MACE-MPA-0 (machine-learned potential) predicts that NbCrPb (P6̄2m) (remark: doubtful: it relaxed to a cell whose proportions differ from the given one's by over 8%) has a lowest Γ-point phonon frequency excluding acoustic modes (imaginary reported as negative) of -31.50 cm^-1. DFT-PBE predicts that Li6S2ClI (P4/mmm) has a D_calc of 2.196 g/cm^3, an average nearest-neighbour interatomic distance of 2.506 Å, a lattice constant a of 4.659 Å, a lattice parameter c of 9.338 Å and an average distance from the S site to its 6 nearest neighbors of 2.332 Å. AM05 predicts that cubic SrTiO₃ (biaxially strained by -0.75% in the (001) plane) has an electron band mass of 0.54 m0. As measured, SrTiO3 (Pm-3m) has an electron mass of 1.5 mₑ (a cyclotron mass, at a low temperature, by quantum oscillations, on electron-doped single crystals). rev-vdW-DF2 predicts that SnPb₂CGe₂ (P3m1) has an electronic density of states near the Fermi level (within about 0.2 eV) of 0.210 states/eV per atom. DFT-PBE predicts that PX-phase PbTiO₃ (biaxially strained by +2% in the (001) plane) has a calculated band-gap energy of 2.3 eV. DFT-PBEsol predicts that SnTiO2S (Pmm2) has a calculated band-gap energy of 0.0 eV. DFT-PBE gives Ca₂InN (Cmcm) an average volume per atom of 22 Å3/atom. Experiment gives it a volume of 22.16 Å³/atom (diffraction). PET-OMAD-S (machine-learned potential) predicts that WMo₃ (Cmmm) (-4.5% strain applied along the [010] axis) has an elastic strain energy of 26.56 meV/atom and an axial stress under uniaxial loading (tensile positive) of -12.30 GPa. PBE+rVV10L predicts that MnNiP (P-62m) (-1.6% biaxial strain in the (0001) plane) has a magnetic moment of 0.8 Bohr magnetons per atom. DFT-r2SCAN gives WPb₂ (P6₄22) an average volume per atom of 22 Å3/atom. DFT-r2SCAN gives La₂PdSi₆ (Amm2) (remark: doubtful: it includes the strain energy of another functional's geometry) a ΔEf of -0.5 eV atom⁻¹. DFT-PBEsol gives CaMn₂As₂ (P3̄m1) (biaxially strained by +1% in the (0001) plane) (remark: doubtful) an electronic density of states near the Fermi level (within about 0.2 eV) of 0.252 states/eV per atom.